Cu1 Na2 Ni1 O4 (space group No. 10) by PBEsol -> volume per atom 10.1 Å^3/atom
Al2 In3 Sb5 (space group No. 160) by PET-OMat-S (machine-learned potential) -> volume per atom 33.9 Å^3/atom
enargite-type Cu3PSe4, uniaxial strain ε = +3% along [100] by SevenNet-l3i5 (machine-learned potential) -> volume per atom 21.1 Å^3/atom [measured: unstrained Cu3PSe4 (Pmn21): volume = 20.45 Å³/atom (diffraction)]
Al3 Au3 Sc1 Zr2 (space group No. 38) by LDA -> volume per atom 17.7 Å^3/atom
Au1 O2 Sr1 (space group No. 166) by HSE06 -> volume per atom 20.0 Å^3/atom
Ag1 Co7 Cu1 Sn3 (space group No. 44) by MACE-MPA-0 (machine-learned potential) -> volume per atom 13.8 Å^3/atom
Ni3Au2Zn3 (space group P-4m2), -0.75% uniaxial strain along [001] by CHGNet 0.3.0 (machine-learned potential) -> volume per atom 13.8 Å^3/atom
Pd2 Si2 Ti1 Zr1 (space group No. 82) by PBEsol -> volume per atom 17.8 Å^3/atom
Pb2 S1 Se1 Sn1 Te1 (space group No. 8) by r2SCANh -> volume per atom 30.2 Å^3/atom
TiNiAl (space group P63/mmc) by HSE06 -> volume per atom 13.6 Å^3/atom
C8H10N2O3 (space group No. 9), under 4 GPa by rVV10 -> volume per atom 7.8 Å^3/atom [measured: C8H10N2O3 (Cc) at ambient pressure: volume = 10.17 Å³/atom (223 K, diffraction)]
Cu2SnSiP4 (space group Aem2) by PET-OMAD-S (machine-learned potential) -> volume per atom 19.0 Å^3/atom
C8 O4 S2 (space group No. 29) by r2SCAN+D3(BJ) -> volume per atom 14.1 Å^3/atom [measured: volume = 14.67 Å³/atom (diffraction)]
Ca4 Cl1 P1 Se2 (space group No. 139) by r2SCAN -> volume per atom 25.7 Å^3/atom
S1 Zn1 (space group No. 186), under 10 GPa by Stillinger-Weber (force field) -> volume per atom 18.4 Å^3/atom [measured: S1 Zn1 (10-layer polytype, P63mc) at ambient pressure: volume = 19.76 Å³/atom (diffraction)]
fergusonite LaNbO4 (space group C2/c) by HSE06 (remark: doubtful: the cell's symmetry or starting geometry may have kept it from a lower structure) -> volume per atom 14.1 Å^3/atom [measured: volume = 13.85 Å³/atom (diffraction)]